| Formula | Symmetry | System | Theory | Volume [Å³ per atom] | experiment |
|---|---|---|---|---|---|
| Mn3S4Sr | P2/c | - | r2SCAN | 23.8 | - |
| AlMgSb | P3m1 | - | r2SCAN+rVV10 | 24.5 | - |
| WSi | P-6m2 | - | r2SCAN | 14.8 | - |
| Mn2CrSbS6 | Imma | - | r2SCAN+rVV10 | 20.2 | - |
| Rh2O3(II)-type Ga2O3 | - | - | r2SCAN | 9.4 | Ga2O3 (C2/m): volume = 10.44 Å³/atom (273 K, diffraction) |
| AlGaI4 | P21/c | - | HSE06 | 46.5 | - |
| Ga2O5Ru | Cmcm | - | r2SCAN | 11.4 | - |
| B4CN4 | R-3c | - | r2SCAN | 9.4 | - |
| Fe2Ni | I4/mmm | - | PBEsol | 10.8 | - |
| Al2MgO6Si | Cmcm | - | r2SCAN | 9.3 | - |
| CCl2N2S2 | P21/m | - | r2SCAN+rVV10 | 18.4 | - |
| Ba2Nb5O9 | P4/mmm | - | r2SCAN | 13.4 | volume = 13.29 Å³/atom (diffraction) |
| Fe8Nb3Sc | P3m1 | - | r2SCAN | 13.9 | - |
| Au5O4V | P-1 | - | r2SCAN+U | 15.8 | - |
| BaMoSe4 | P4/nbm | - | r2SCAN | 34.6 | - |
| O2PbTi | P2/c | - | r2SCAN+U+rVV10 | 15.3 | - |
| W4Ge3 | P4/nmm | - | r2SCAN | 15.3 | - |
| Ca3RuO5 | P21 | - | r2SCAN | 13.0 | - |
| Mn2AlO2F3 | P-1 | - | r2SCAN+U | 12.5 | - |
| BaCr2O6Ru | P2/m | - | r2SCAN+U | 14.2 | - |
| Th3P4-type As4Th3 | - | no spin | r2SCAN+rVV10 | 25.0 | - |
| KMoNbO6 | P4bm | - | r2SCAN+rVV10 | 13.6 | - |
| BaSbTe3 | P21/c | - | r2SCAN | 37.1 | BaSbTe3 (P212121): volume = 35.51 Å³/atom (diffraction) |
| F2NbO4V | P-1 | - | r2SCAN+rVV10 | 12.2 | - |